At the LDA level, CdZnSSe [P3m1] shows an average volume per atom of 22.5 Å³ per atom.
According to PBEsol, the Ag-Al compound AgAl₃ [I4/mmm, tetragonal] has a resistivity–mean free path product in the basal plane of 6.462 10⁻¹⁶ Ω m² and a ρ × λ parallel to the c axis of 7.278 10⁻¹⁶ Ω m².
According to r²SCAN, the Cu-Cd compound CuCd [P4/mmm, tetragonal] has an average volume per atom of 15.8 Å³ per atom.
At the PET-OMAD-S (machine-learned potential) level, the indium gallium aluminum phosphide InGaAlP₃ [Imm2, orthorhombic] shows an average volume per atom of 21.9 Å³ per atom.
According to PBEsol, antifluorite Li2Te [Fm-3m] (+1.2% uniaxial strain along [111]) has an average volume per atom of 22.5 Å³ per atom. Measurements on unstrained Li2Te (Fm-3m) find a volume of 22.93 Å³/atom (diffraction).
According to GFN1-xTB (tight binding), wurtzite SiC (biaxially strained by +1.5% in the (0001) plane) has a total energy per atom referenced to zero strain of 7.572 meV per atom and a mean in-plane stress σ_∥ (positive = tensile) of 6.970 GPa.
At the BKS (force field) level, stishovite (SiO₂) [P4₂/mnm, tetragonal] shows an average volume per atom of 7.6 Å³ per atom. Experiment gives SiO2 (P42/mnm) a volume of 7.76 Å³/atom (diffraction).
According to PBE+D3(BJ), NaCl-type CaSe has an average volume per atom of 25.4 Å³ per atom.
According to HSE06@PBE, antifluorite Rb2Se [Fm-3m] (-0.75% biaxial strain in the (001) plane) has a computed E_gap of 2.66 eV.
At the PBE+D3 level, rock-salt RbCl [Fm3̄m, cubic] shows an average volume per atom of 37.7 Å³ per atom. Experiment gives it a volume of 35.60 Å³/atom (diffraction).
According to PBE, α-GeTe [R3m, rhombohedral] (biaxially strained by -3% in the (0001) plane) has a lowest Γ-point phonon frequency excluding acoustic modes (imaginary reported as negative) of 115.3 cm-1.
At the PBEsol level, wurtzite CdTe (remark: without LO-TO splitting) shows an ω_max(Γ) of 145 cm-1. Experiment gives CdTe (F-43m) a highest zone-centre phonon of 141 cm⁻¹ (Raman scattering).